Simulation summary

r2SCAN predicts that Mn2Hf3MoN3 [P4/mmm, #123] has a shear modulus of 122 GPa and a Young's modulus of 308 GPa.
r2SCAN gives Zr2TiO6 [P-62m, #189] a shear modulus of 124 GPa and a Young's modulus of 326 GPa.
PBEsol gives Sc2Ti3Be2B8N2 [P-3m1, #164] a shear modulus of 233.4 GPa and a Young's modulus of 528 GPa.
r²SCAN+rVV10 predicts that Ba4Ag2PbBi2Te4Se2 [R-3m, #166] has a shear modulus of 13 GPa and a Young's modulus of 36 GPa.
r²SCAN+U gives Li3Mg2Ni2RuO8 [Cmm2, #35] a shear modulus of 92 GPa and a Young's modulus of 227 GPa.
r²SCAN+rVV10 predicts that In3Te4Br [Cc, #9] has a shear modulus of 11 GPa and a Young's modulus of 27 GPa.
r²SCAN+U predicts that Pb2Mo2O(P2O7)2 [P-1, #2] has a shear modulus of 19 GPa and a Young's modulus of 49 GPa.
r²SCAN+U+rVV10 predicts that Fe3Si4O12 [P-1, #2] has a shear modulus of 35.7 GPa and a Young's modulus of 92.2 GPa.
r2SCAN predicts that LiBC (lithium borocarbide) [P-6m2, #187] has a shear modulus of 126 GPa and a Young's modulus of 298 GPa.
r²SCAN+U predicts that Cu2Mg3O5 [C2/m, #12] has a shear modulus of 91 GPa and a Young's modulus of 228 GPa.
r2SCAN gives tetragonal titanium beryllide a shear modulus of 145 GPa and a Young's modulus of 317 GPa. Experimentally, it has a shear modulus of 128 GPa (D2b) and a Young's modulus of 294.9 GPa (polycrystal, nanoindentation).
r²SCAN+rVV10 predicts that Fr2PtSb2 [Cmcm] has a shear modulus of 8 GPa and a Young's modulus of 20 GPa.
r2SCAN predicts that FeSn2 [I4/mcm] has a shear modulus of 61 GPa and a Young's modulus of 147 GPa.
r²SCAN+rVV10 gives MgPtTe [F-43m, #216] a shear modulus of 30 GPa and a Young's modulus of 82 GPa.
r²SCAN+U gives MnZrO3 [P6_3cm, #185] a shear modulus of 60 GPa and a Young's modulus of 161 GPa.
r²SCAN+U predicts that Li4Ni3Pd3Nb2O16 [Cm] has a shear modulus of 63 GPa and a Young's modulus of 164 GPa.